With PBEsol, we obtain for Hg<sub>2</sub>Zn<sub>3</sub>Se<sub>2</sub>STe<sub>2</sub> (space group Cm) a volume per atom of 26.2 Å^3/atom. Calculations on BaCa<sub>3</sub>Zr<sub>2</sub>Ti<sub>2</sub>O<sub>12</sub> (space group R3m) with SevenNet-l3i5 (machine-learned potential) yield a volume per atom of 13.6 Å^3/atom. Calculations on YGaSe<sub>2</sub> (space group R-3m) with PET-OMat-S (machine-learned potential) yield a volume per atom of 26.9 Å^3/atom. With PBEsol, we obtain for PdSi (space group P4/nmm) a volume per atom of 14.0 Å^3/atom. When PdSi (Pnma) is measured, the volume is 14.65 Å³/atom (diffraction). Calculations on Pd<sub>6</sub>InSb (space group I4/mmm) with HSE06 yield a volume per atom of 16.3 Å^3/atom. With PET-MAD-S 1.6+D3(BJ) (machine-learned potential), we obtain for AsPN<sub>2</sub>F<sub>4</sub> (space group Cm) a volume per atom of 13.9 Å^3/atom. Calculations on Al<sub>2</sub>InGaTe<sub>2</sub>Se<sub>2</sub> (space group Pm) with r²SCAN+D3(BJ) yield a volume per atom of 28.8 Å^3/atom. Calculations on NaLi3Ca4Tl4Sn4 (space group P-43m) with r²SCAN+D3(BJ)-ATM yield a volume per atom of 25.4 Å^3/atom. With SevenNet-l3i5 (machine-learned potential), we obtain for face-centered cubic Ru a volume per atom of 14.0 Å^3/atom. As measured, Ru (P63/mmc) has a volume of 13.55 Å³/atom (diffraction). Calculations on YGaAl<sub>2</sub> (space group P4/mmm) with HSE06 yield a volume per atom of 19.1 Å^3/atom. Calculations on ordered Zr<sub>1.5</sub>Ti<sub>0.5</sub>Ge (space group Fmm2) with MACE-MPA-0 (machine-learned potential) yield a volume per atom of 19.2 Å^3/atom. With PET-OMat-S (machine-learned potential), we obtain for PuSb<sub>2</sub> (space group Cmce) a volume per atom of 27.4 Å^3/atom. Calculations on CoNi<sub>4</sub>Al<sub>5</sub> (space group C2/m) with MEAM (force field) (remark: doubtful: it relaxed to a cell whose proportions differ from the given one's by over 8%) yield a volume per atom of 12.0 Å^3/atom. Calculations on La<sub>3</sub>Pt<sub>2</sub>Ge<sub>4</sub> (space group C2/m) with PBEsol yield a volume per atom of 22.5 Å^3/atom. With PBEsol, we obtain for PtPd<sub>6</sub>Au<sub>2</sub> (space group C2/m) a volume per atom of 15.1 Å^3/atom. Calculations on Pb<sub>2</sub>SeO<sub>4</sub>F<sub>2</sub> (space group C2/c) with r²SCAN yield a volume per atom of 15.2 Å^3/atom.